Simulation summary

| crystal | symmetry | case | theory | result | experimental value |
|---|---|---|---|---|---|
| InGaZnO4 | R3m | - | PBE | hole effective mass (harmonic mean over directions) 1.109 m_e | - |
| KBiRu2O6 | Imm2 | -4.5% uniaxial strain along [001] | r²SCAN | total magnetic moment per atom 0.4 μ_B/atom | - |
| hexagonal TiMn2 | P63/mmc, no. 194 | - | PBEsol | unit-cell parameter a 4.674 Å; length of lattice vector c 7.715 Å; mass density 7.177 g/cm³; mean nearest-neighbor separation 2.441 Å; minimum first-shell distance around Ti 2.742 Å; maximum first-shell Ti–neighbour separation r_max 2.889 Å | a = 4.81, c = 7.88 Å (MgZn2 type (C14)) |
| WSe3 | P4/nmm | - | PBE | mass density 4.588 g/cm³; mean nearest-neighbor separation 2.360 Å; unit-cell parameter a 6.707 Å; length of lattice vector c 6.770 Å; mean distance between the Se site and its first-shell neighbors 2.417 Å | - |
| orthorhombic Si3GeSn2 | Imm2, no. 44 | - | SCAN | near-Fermi-level density of states (DOS, window half-width ≈ 0.2 eV) 0.046 states/eV per atom | - |
| Sr3BPO3 | P63/mmc | - | PBE | calculated band gap Eg 2.0 eV | - |
| trigonal MgZn2S2Se | P3m1, no. 156 | - | PBE | lowest zone-centre optic mode frequency (negative when imaginary) 58.28 1/cm; orientationally averaged electronic relative permittivity εr,∞ 5.636; polarization-averaged long-wavelength refractive index 2.374 | - |
| tetragonal LiLaSn2O6 | I-42m, no. 121 | - | PBE | formation energy -2.1 eV atom⁻¹ | - |
| monoclinic MgCd2ZnO4 | Pm, no. 6 | +1.6% biaxial strain in the (100) plane | PBEsol | hole effective mass (harmonic mean over directions) 0.365 m_e; E_strain 1.769 meV atom⁻¹; average in-plane normal stress (+ tensile, − compressive) 1.044 GPa | - |
| orthorhombic ordered Ta0.5Nb0.5Bi | Imm2, no. 44 | - | PW91 | GH 43.08 GPa; E_VRH 114.7 GPa; VRH Poisson's ratio 0.331; speed of sound (longitudinal, polycrystalline) 3.751 km/s; polycrystalline transverse sound velocity 1.884 km/s; Debye temperature from elastic constants 219.1 K | - |
| CdTe | - | +2% biaxial strain in the (111) plane | PBEsol | unit-cell parameter a 6.522 Å; mass density 5.750 g/cm³; mean nearest-neighbor separation 2.809 Å; minimum first-shell distance around Te 2.809 Å; maximum first-shell Te–neighbour separation r_max 2.830 Å; perpendicular strain ε⊥ along the (111) normal -1.613 % | unstrained CdTe (F-43m): density = 5.85 g/cm³ (polycrystal, hot-pressed); unstrained CdTe (zinc blende, F-43m): a = 6.482 Å |
| Janus SnSSe | P3m1, no. 156 | at 1.5 GPa | PBE+D3(BJ) | unit-cell parameter a 3.733 Å; length of lattice vector c 5.719 Å; mass density 5.526 g/cm³; mean nearest-neighbor separation 2.633 Å; minimum first-shell distance around Sn 2.605 Å; maximum first-shell Sn–neighbour separation r_max 2.689 Å | - |